Computed values

| Compound | Space group | System | experiment | Functional | Remark | Result |
|---|---|---|---|---|---|---|
| MoCo2Al3 | P4/mmm | - | - | DFT (LDA) | - | lowest ω_opt(Γ) (< 0 if imaginary) 134.4 1/cm |
| FeNiCu2 | I-4m2 | - | - | DFT (LDA) | - | DOS within ~0.2 eV of E_F 0.884 states/eV per atom; mean Fermi speed 2.582 10⁵ m/s; spin polarisation near the Fermi level -64.10 %; maximum site-projected spin moment 2.708 Bohr magnetons |
| B2 ruthenium aluminide | Pm-3m | biaxially strained by +0.5% in the (110) plane | - | DFT-PBEsol | - | electron-phonon coupling parameter 0.363; electron MFP at 300 K 8.815 nm |
| coesite (silica) | - | biaxially strained by -0.5% in the (010) plane | unstrained SiO2 (P42/mnm): optical gap 8.75 eV (single crystal, 290 K, optical absorption threshold) | vdW-DF3-opt1 | - | theoretical smallest valence-to-conduction band gap at the same k-point 5.905 eV |
| ScNb2B4 | Immm | - | - | DFT-PBEsol | - | DOS within ~0.2 eV of E_F 0.228 states/eV per atom; shear modulus (VRH average) 216.6 GPa; aggregate Young's modulus Y (VRH) 503.7 GPa; VRH Poisson's ratio 0.163; isotropic aggregate V_P 9.338 km/s; speed of sound (shear waves, polycrystal) 5.925 km/s |
| BaCuYSe3 | P21/m | - | - | DFT-PBEsol | without LO-TO splitting | highest phonon wavenumber at q = 0 (without LO–TO splitting) 208 1/cm |
| CdGaSbS | R3m | - | - | DFT-PBEsol | - | unit-cell parameter a 4.236 Å; unit-cell edge length c 20.60 Å; crystallographic density D_x 5.228 g/cc; mean NN distance 2.466 Å |
| Fr2NaGaF6 | Fm-3m | - | - | DFT-r2SCAN | - | formation energy from the elements -3.01 eV per atom |